Calculated properties

Crystal; Symmetry; Case; measured; Functional; Remark; Result
monoclinic ClLi4N; #12; Pb replacing Li (6-fold site), ε_biaxial = -1.5%, strain plane (10-10) in the ordered-cell basis, doping level 1/16; -; PBEsol+D3(BJ); -; "calculated width of the largest electronic gap close to EF 0.256 eV; calculated occupied-unoccupied gap 0.214 eV"
double perovskite IrLa2NaO6; -; neutral O vacancy (site 3 of 3), supercell size: 40 atoms; -; HISS; -; "calculated width of the largest electronic gap close to EF 1.397 eV; calculated occupied-unoccupied gap 1.314 eV; total magnetic moment per cell 6 Bohr magnetons; largest single-site spin moment (m_max) 1.142 Bohr magnetons"
RbRuCl6; R-3m; -; -; AM05; -; "calculated width of the largest electronic gap close to EF 0.639 eV; calculated occupied-unoccupied gap 0.639 eV"
cubic LiNiScSi; #216; neutral Li-on-Si antisite defect, supercell size: 32 atoms; -; r²SCAN; -; "calculated width of the largest electronic gap close to EF 0.451 eV; calculated occupied-unoccupied gap 0.000 eV"
orthorhombic CsHgLiSe2; #67; -; -; HSE; -; "calculated width of the largest electronic gap close to EF 2.934 eV; calculated occupied-unoccupied gap 2.934 eV"
hexagonal CN2O2Y2; #194; neutral C vacancy, supercell size: 42 atoms; -; HSE; -; "calculated width of the largest electronic gap close to EF 2.782 eV; calculated occupied-unoccupied gap 2.302 eV; total magnetic moment per cell 2 Bohr magnetons; largest single-site spin moment (m_max) 0.399 Bohr magnetons"
ferroelectric potassium dihydrogen phosphate; -; As replacing P, substituted fraction x = 1/4; undoped KH2PO4 (I-42d): optical gap 7.0 eV (approximate one-photon absorption edge); LDA; -; "calculated width of the largest electronic gap close to EF 4.714 eV; calculated occupied-unoccupied gap 4.714 eV"
monoclinic ordered GeS1.5Se0.5; #8; P replacing S (site 2 of 3), 16.7% P doping; -; LDA; doubtful; calculated width of the largest electronic gap close to EF 0.249 eV
tetragonal Cl5NbRb2Se; #107; W replacing Nb, substituted fraction x = 1/4; -; M08-SO; doubtful; calculated width of the largest electronic gap close to EF 4.866 eV
Mg2Cd2Se3Te; R3m; neutral Te-on-Cd antisite (next to 1 Se and 3 Te), 32-atom cell; -; HISS; -; "calculated width of the largest electronic gap close to EF 1.540 eV; calculated occupied-unoccupied gap 1.540 eV"
monoclinic In2N8Sc3Y3; #6; Ge replacing In (site 1 of 2), substituted fraction x = 1/4; -; HSE12; -; "calculated width of the largest electronic gap close to EF 0.772 eV; calculated occupied-unoccupied gap 0.594 eV; total magnetic moment per cell 1 Bohr magnetons; largest single-site spin moment (m_max) 0.323 Bohr magnetons"
rhombohedral lithium chromate (Li2CrO4); #148; N replacing O (site 3 of 4), substituted fraction x = 1/24; -; HSE; -; "calculated width of the largest electronic gap close to EF 2.185 eV; calculated occupied-unoccupied gap 2.185 eV; total magnetic moment per cell 1 Bohr magnetons; largest single-site spin moment (m_max) 0.594 Bohr magnetons"
tetragonal AsCsMg4P2; #123; Te replacing As, substituted fraction x = 1/4; -; PBEsol+D3; -; "calculated width of the largest electronic gap close to EF 0.948 eV; calculated occupied-unoccupied gap 0.000 eV"
orthorhombic ordered ZnS0.75Se0.25; #26; B replacing Zn (site 2 of 4), substituted fraction x = 1/16; -; CAM-B3LYP; -; "calculated width of the largest electronic gap close to EF 2.753 eV; calculated occupied-unoccupied gap 0.000 eV"
monoclinic Se10Sn2TiZr2; #12; -; -; HSEsol; -; "calculated width of the largest electronic gap close to EF 0.655 eV; calculated occupied-unoccupied gap 0.655 eV"
hexagonal zinc telluride; #186; -; ZnTe (P63mc): band gap 2.3 eV (nanostructure, micro-photoluminescence of single nanowires at room temperature); HISS; -; "calculated width of the largest electronic gap close to EF 2.662 eV; calculated occupied-unoccupied gap 2.662 eV"
trigonal Ba3O9SrTa2; #164; Se replacing Ta, substituted fraction x = 1/4; -; GW (G0W0@r2SCAN); -; "calculated width of the largest electronic gap close to EF 2.418 eV; calculated occupied-unoccupied gap 1.460 eV"
monoclinic ordered Mg0.5Cd0.25Zn0.25O; #8; neutral O vacancy (next to 2 Cd, 1 Mg and 1 Zn), supercell size: 32 atoms; -; HISS; -; "calculated width of the largest electronic gap close to EF 2.474 eV; calculated occupied-unoccupied gap 2.474 eV"
4H-tin disulfide; -; Si replacing Sn, substituted fraction x = 1/8; undoped SnS2 (4-layer polytype, P63mc): band gap 2.22 eV (optical absorption); HSE; -; "calculated width of the largest electronic gap close to EF 1.940 eV; calculated occupied-unoccupied gap 1.940 eV"
Hg5Zn2Te7; F222; -; -; HSE; -; "calculated width of the largest electronic gap close to EF 0.406 eV; calculated occupied-unoccupied gap 0.406 eV"
GaAlTeS; P3m1; Bi substituting for Te, 1 in 9; -; r2SCAN+rVV10; doubtful: the moment doesn't fit the electron count, so bands are partly filled on this k-mesh; "calculated width of the largest electronic gap close to EF 0.592 eV; calculated occupied-unoccupied gap 0.000 eV"
monoclinic Ga2NP; #8; -; -; r²SCAN; -; "calculated width of the largest electronic gap close to EF 0.265 eV; calculated occupied-unoccupied gap 0.265 eV"
orthorhombic CaS5Sn2; #59; neutral interstitial Sn, supercell size: 32 atoms; -; RS-DDH; -; "calculated width of the largest electronic gap close to EF 0.836 eV; calculated occupied-unoccupied gap 0.836 eV"
ZnPS3; -; sheet; -; TASK; -; "calculated width of the largest electronic gap close to EF 3.998 eV; calculated occupied-unoccupied gap 3.998 eV"